Q: What does optB86b-vdW give for Ca3InSnI5 in P3m1?
A: The ΔHf is -1.3 eV atom⁻¹.

Task: estimate the r²SCAN result for MgMn2Ni4Al in I4_1/amd.
Answer: ΔHf -0.4 eV atom⁻¹

Task: estimate the optB86b-vdW result for Lu3YTeSe5 in Cm.
Answer: ΔHf -1.8 eV atom⁻¹

Task: estimate the PBE result for PbGeTeS in Pc.
Answer: ΔHf -0.3 eV atom⁻¹

Q: What does PBE give for Ca2PdSn in Fm-3m?
A: The ΔHf is -0.6 eV atom⁻¹.

Q: What does r²SCAN give for As8P8Te4 in P2_1/c?
A: The ΔHf is 0.0 eV atom⁻¹.

Q: What does r²SCAN give for K3VO(CO3)(O2)2 in Cm?
A: The ΔHf is -1.8 eV atom⁻¹.

Task: estimate the HSE06 result for wurtzite InP in P63mc.
Answer: ΔHf -0.3 eV atom⁻¹
Experimentally, InP (F-43m) has a formation enthalpy of -75 kJ/mol, or -0.39 eV/atom (298 K, thermochemical tables).

Task: estimate the PBE result for LaPtP in P6_3/mmc.
Answer: ΔHf -1.4 eV atom⁻¹

Task: estimate the r2SCAN+U result for chromium(II) fluoride in P4_2/mnm.
Answer: ΔHf -2.6 eV atom⁻¹
Experimentally, CrF2 (P21/c) has a formation enthalpy of -778 kJ/mol (298 K).

Task: estimate the r²SCAN result for (P3N3Br6)(Br2) in P1.
Answer: ΔHf -0.3 eV atom⁻¹

Q: What does r²SCAN give for YCo3OsB4 in Pc (non-spin-polarized)?
A: The ΔHf is -0.4 eV atom⁻¹.

Task: estimate the r²SCAN result for PbMg(CO3)2 in R-3c.
Answer: ΔHf -1.9 eV atom⁻¹

Q: What does r²SCAN give for K2NiAs2 in Cmcm?
A: The ΔHf is -0.5 eV atom⁻¹.

Q: What does r2SCAN+rVV10 give for Li2Mn2BiAs in P4/nmm?
A: The ΔHf is -0.5 eV atom⁻¹.

Q: What does HSE06 give for Na4SiO4 in Cmcm?
A: The ΔHf is -2.1 eV atom⁻¹.
Measurements on Na4SiO4 (P-1) find a formation enthalpy of -2100 kJ/mol (298 K, Kubaschewski's thermochemical tables).

Task: estimate the r²SCAN result for ScRu2Au3Zn4 in R-3m.
Answer: ΔHf -0.3 eV atom⁻¹

Task: estimate the r2SCAN+U+rVV10 result for TiCl2F in I4_1md.
Answer: ΔHf -2.5 eV atom⁻¹

Q: What does PBE give for C14 FeBe2?
A: The ΔHf is -0.3 eV atom⁻¹.

Task: estimate the r2SCAN+U result for Ba6Cr5SiO16 in R32.
Answer: ΔHf -2.8 eV atom⁻¹

Q: What does r²SCAN give for AlSiP3 in Pnma?
A: The ΔHf is -0.4 eV atom⁻¹.

Task: estimate the r²SCAN result for Ti2Al in P6_3/mmc.
Answer: ΔHf -0.3 eV atom⁻¹

Task: estimate the r2SCAN+U result for Ni3Cr2O6 in C2/m.
Answer: ΔHf -1.7 eV atom⁻¹

Q: What does r²SCAN give for LiBeBi in F-43m?
A: The ΔHf is 0.0 eV atom⁻¹.